With r²SCAN+D4, we obtain for Cu2TeCl6 in R-3 a mean atomic volume of 24.0 A^3/atom. Calculations on La6Cu3Ni intermetallic in Amm2 (-0.5% uniaxial strain along [010]) with PET-OMAD-S (machine-learned potential) yield a mean atomic volume of 24.4 A^3/atom. With PBEsol0, we obtain for AgBiO2 (silver bismuth oxide) in C2/m a calculated E_g of 3.13 eV. Calculations on CoTiNi2N (cobalt titanium nickel nitride) in P4/mmm with PBEsol+DMFT yield a calculated E_g of 0.00 eV. With hybrid DFT (HSE06), we obtain for Ba4MgTe5 in R-3m a stiffness matrix element C13 of 24.51 GPa, a stiffness matrix element C33 of 52.70 GPa, a stiffness matrix element C44 of 22.99 GPa, a ν (Hill average) of 0.304, a polycrystalline longitudinal elastic wave velocity v_l of 3.227 km/s and a v_t (polycrystal) of 1.712 km/s. Calculations on InGa4Sb5 (indium gallium antimonide) in Imm2 with DFT (PBEsol) yield a mean atomic volume of 29.7 A^3/atom. Calculations on FeSi2 (iron silicide) in P4_2/mnm with PBEsol+DMFT yield a calculated E_g of 0.21 eV. As measured, FeSi2 (beta (orthorhombic), Cmce) has a band gap of 0.81 eV (single crystal, 4 K, optical transmission). With PET-OMat-S (machine-learned potential), we obtain for PbCdSn2Te4 (lead cadmium tin telluride) in P2/m a formation enthalpy of -0.32 eV per atom. With DD-RSH-CAM, we obtain for CdHgZn2Te4 (cadmium mercury zinc telluride) in Cm (+1% uniaxial strain along [100]) a calculated E_g of 1.41 eV. Calculations on PbGe4SiN8 in R3m with vdW-DF yield a calculated E_g of 0.88 eV. Calculations on LaPt2Au intermetallic in P4/mmm with DFT (r2SCAN) yield a mean atomic volume of 19.5 A^3/atom. With hybrid DFT (HSE06), we obtain for Ca2Sn3 intermetallic in Immm a mean density of states in a window of roughly ±0.2 eV centred on E_F of 0.435 states/eV per atom. With SevenNet-l3i5+D3(BJ) (machine-learned potential), we obtain for Ga4SnAs2Se in I-42m a formation enthalpy of -0.22 eV per atom. With DFT (PBEsol), we obtain for LiTaRuPb intermetallic in F-43m a min. optical phonon freq. at Γ (imag. as negative) of 133.6 cm-1, an average high-frequency dielectric constant of 23.94, a direction-averaged lattice contribution to the thermal conductivity at 300 K of 8.222 W/mK, a κ_l,avg (300 K, no isotope scattering) of 8.264 W/mK, a zero-frequency electronic refractive index (directional average) of 4.893 and a Δn (n_e − n_o) of 0.000. With rVV10, we obtain for NiCoPd2Ca2P4 in C222 a total magnetic moment per atom of 0.10 μB/atom. Calculations on rucklidgeite (Bi2PbTe4) with hybrid DFT (HSE06) yield a calculated direct gap E_g,dir of 1.000 eV. With TM, we obtain for Al3W3Nb2TaTi3 in Cmm2 a mean density of states in a window of roughly ±0.4 eV centred on E_F of 0.570 states/eV per atom. With DFT (r2SCAN), we obtain for BeZn5Se6 (beryllium zinc selenide) in P3m1 a formation enthalpy of -0.83 eV per atom. With r²SCAN+SOC, we obtain for V4Ta2CN2 in C2 a mean density of states in a window of roughly ±0.2 eV centred on E_F of 0.433 states/eV per atom. Calculations on AlBN2 in R3m (+0.75% shear strain between [1-100] and [0001]) with DD-r²SCANH yield a calculated E_g of 4.94 eV. With DFT (PBEsol), we obtain for SrH2PbO2Cl2 in Cm a K_0 of 32 GPa. With r²SCAN+D3(BJ)-ATM, we obtain for AuAsO4 in C2/c an average high-frequency dielectric constant of 4.048 and a zero-frequency electronic refractive index (directional average) of 2.012. With r²SCAN+rVV10, we obtain for Ni2CuAl in I4/mmm a formation enthalpy of -0.38 eV per atom. Experimentally, Ni2CuAl (alloy, Pm-3m) has a formation enthalpy of -155.6 kJ/mol (high-temperature direct reaction calorimetry). With DFT (r2SCAN), we obtain for SnGe5N8 in Pm an average high-frequency dielectric constant of 5.001 and a zero-frequency electronic refractive index (directional average) of 2.236.